Simulation summary

Task: estimate the DFT (PBEsol) result for SnPb3STe3 in No. 25.
Answer: calculated density 7.622 g/cm^3, ⟨d_NN⟩ 2.977 Å, lattice parameter a 4.431 Å, unit-cell edge length b 8.871 Å, length of lattice vector c 6.403 Å and mean distance between the Pb site and its first-shell neighbors 3.145 Å

Task: estimate the DFT (r2SCAN) result for SrCu in No. 63.
Answer: lattice parameter a 4.456 Å, unit-cell edge length b 11.61 Å, length of lattice vector c 4.373 Å, calculated density 4.440 g/cm^3 and ⟨d_NN⟩ 2.811 Å

As measured, RbAuO2 (Cmcm) has a = 4.56, b = 12.3, c = 5.96 Å (diffraction, on the paper's own axes) and a density of 6.2 g/cm³ (KCuO2 type, X-ray diffraction).
Q: What does DFT (r2SCAN) give for RbAuO2 in Cmcm?
A: The lattice parameter a is 4.673 Å, the unit-cell edge length b is 12.28 Å, the length of lattice vector c is 6.034 Å, the calculated density is 6.033 g/cm^3, the ⟨d_NN⟩ is 2.209 Å and the mean interatomic distance between rubidium and its 6 nearest neighbouring atoms is 2.930 Å.

Task: estimate the DFT (PBEsol) result for ZrHfZn4 in No. 216.
Answer: mean atomic volume 15.9 Å³ per atom